DFT results

PET-OMAD-S (machine-learned potential) run on ordered TaW0.5Mo0.5Si4 (Cmm2) finished: volume = 13.9 Å³ per atom
PBE run on K2PbSnCl6 (P4/mmm) finished: harmonic mean of the directional hole effective masses = 0.151 m_e
vdW-DF-cx run on FeNiCl4 (C2/m) finished: largest atomic spin magnetic moment = 3.623 μB
revPBE run on AgLiO (P4/mmm) finished: volume = 12.9 Å³ per atom
LDA run on TaNiAl2 (I-4m2), +3% [110] uniaxial strain finished: cell length a = 3.803 Å, c-axis lattice parameter = 7.835 Å, density = 8.607 g/cm³, ⟨dNN⟩ = 2.653 Å, minimum first-shell distance around Ni = 2.653 Å, longest center-to-vertex distance in the Ni coordination polyhedron = 2.730 Å
PBE run on ordered LiCd0.5Zn0.5P (R3m), -1.5% [1-100] uniaxial strain finished: mean transverse normal strain = 0.312 %
SevenNet-l3i5 (machine-learned potential) run on ordered PdNi3Ge0.5Si1.5 (Pm) finished: GH = 36.35 GPa, Hill-averaged Young's modulus = 101.0 GPa, Voigt-Reuss-Hill Poisson ratio ν_VRH = 0.389, longitudinal acoustic velocity (polycrystalline average) = 4.950 km/s, transverse sound velocity vt of the polycrystalline aggregate = 2.111 km/s, ΘD (elastic) = 308.2 K
PBEsol run on LaNbO4 (P-4m2) finished: volume = 12.3 Å³ per atom [expt.: LaNbO4 (C2/c): volume 13.85 Å³/atom (diffraction)]
PBEsol run on hexagonal-diamond Ge (P63/mmc), +1% [11-20] uniaxial strain finished: total energy per atom referenced to zero strain = 0.868 meV atom⁻¹, axial stress under uniaxial loading (tensile positive) = 1.176 GPa
PBEsol run on RhCo3Pt (R3m), (0001)-plane biaxial strain: +1.6%, cell clamped out of plane finished: ⟨dNN⟩ = 2.506 Å, minimum first-shell distance around Co = 2.436 Å, longest center-to-vertex distance in the Co coordination polyhedron = 2.654 Å
HSE06@PBE run on In2GaAl2As5 (Cm) finished: computed minimum vertical band gap = 1.299 eV
MACE-MPA-0 (machine-learned potential) run on MnFeBr4, isolated sheet, +2% in-plane uniaxial strain perpendicular to the shortest lattice vector finished: total energy per atom referenced to zero strain = 1.391 meV atom⁻¹, σ2D (uniaxial, tensile positive) = 0.516 N/m